Calculated properties

We ran optB88-vdW on Ta2MoLi (space group P4/mmm, tetragonal) and found that its volume per atom is 16.2 Å³/atom. When LiYSSe (space group R3m) is calculated with r2SCAN, the volume per atom is 21.7 Å³/atom. We ran r2SCAN on Co3Ge (space group Pm-3m, cubic) and found that its max. atomic spin moment ms is 1.694 Bohr magnetons. We ran HSE06 on YC8 (space group P6/mmm, hexagonal) (remark: doubtful: it includes the strain energy of another functional's geometry) and found that its formation enthalpy is -0.03 eV atom⁻¹. We ran optB88-vdW on W3Te4S2 (space group P1, triclinic) and found that its calculated band gap is 0.80 eV. When Pt6Al2B (space group Fm-3m, cubic) is calculated with PBEsol (remark: without LO-TO splitting), the highest optical phonon frequency at Γ is 666 cm^-1. When Cd2Mg2STe3 (space group P3m1) is calculated with PET-MAD-S 1.6 (machine-learned potential), the formation enthalpy is -0.90 eV atom⁻¹. When YAuOS (space group Cmme, orthorhombic) is calculated with PBEsol (remark: without LO-TO splitting), the highest optical phonon frequency at Γ is 498 cm^-1. We ran SCAN+rVV10 on MnCo4Ga3 (space group R-3m, rhombohedral) and found that its DOS within ~0.2 eV of EF is 0.540 states/eV per atom, its spin polarisation of the electronic states near the Fermi level is 22.12 % and its max. atomic spin moment ms is 3.331 Bohr magnetons. We ran LDA on Ti3Bi2 (space group R-3m) and found that its DOS within ~0.2 eV of EF is 0.656 states/eV per atom. We ran PET-MAD-S 1.6 (machine-learned potential) on Nb4RuMo3 (space group P4/mmm, tetragonal) and found that its volume per atom is 16.6 Å³/atom. When V2Ru3Zn (space group P4/mmm, tetragonal) is calculated with HSE06 (remark: doubtful: the k-mesh, or the interpolation on it, may be too coarse), the DOS within ~0.2 eV of EF is 0.379 states/eV per atom. We ran HISS on BaRh3Al2 (space group P6/mmm, hexagonal) (fixed BaRh3Sn2 cell) (remark: doubtful: differences from other cells or methods may come from unequal k-meshes, smearings or other settings) and found that its DOS within ~0.2 eV of EF is 0.334 states/eV per atom. When AlB2-type chromium diboride (space group P6/mmm, hexagonal) is calculated with LDA (VWN), the DOS within ~0.4 eV of EF is 0.771 states/eV per atom, the spin polarisation of the electronic states near the Fermi level is 39.55 % and the max. atomic spin moment ms is 0.777 Bohr magnetons. As measured, it has an ordered moment of 0.5 μB (hexagonal C32 (AlB2-type), single crystal, for Cr, neutron scattering). When CrIrSe (space group Cmcm) is calculated with HSE06+D3(BJ), the DOS within ~0.2 eV of EF is 0.242 states/eV per atom. We ran PET-OMat-S (machine-learned potential) on LiNbCu4 (space group F-43m, cubic) and found that its volume per atom is 13.4 Å³/atom.